{"compound": "InAl5P5As", "space_group": "R3, No. 146", "method": "HSE06@PBE", "calculated energy band gap [eV]": 2.59}
{"compound": "NbHfC2 (110) surface", "space_group": "P4/mmm, No. 123", "system": "6.8 Å thin film", "method": "DFT-LDA", "calculated energy band gap [eV]": 0.00}
{"compound": "PbMgCSe (11-20) surface", "space_group": "R3m, No. 160", "system": "3.9 Å thin film", "method": "vdW-DF-C09", "calculated energy band gap [eV]": 0.63}
{"compound": "CoFeMn (100) surface", "space_group": "Fmm2, No. 42", "system": "6.8 Å thin film", "method": "GGA-PBE", "calculated energy band gap [eV]": 0.00}
{"compound": "Mo", "system": "thin (110)-oriented layer, thickness of about 9 Å, with substitution of the outermost Mo by W", "method": "r2SCAN meta-GGA", "calculated energy band gap [eV]": 0.00}
{"compound": "ZrHfO4 (001) surface", "space_group": "P2_1/m, No. 11", "system": "7.1 Å thin film", "method": "HSE06@PBE", "remark": "doubtful: the cells may differ in a second way, such as a distortion that only some of them made, so their differences needn't come from the stated change", "calculated energy band gap [eV]": 5.47}
{"compound": "SnSSe", "space_group": "Pm, No. 6", "system": "free-standing 2D crystal, 1-layer", "method": "DFT-LDA", "calculated energy band gap [eV]": 0.73, "measured": "SnSSe (alloy, P-3m1): band gap 1.59 eV (nanostructure, diffuse reflectance)"}
{"compound": "C", "space_group": "R-3m, No. 166", "method": "GGA-PBE", "calculated energy band gap [eV]": 0.00, "measured": "C (diamond, Fd-3m): band gap 5.5 eV (298 K)"}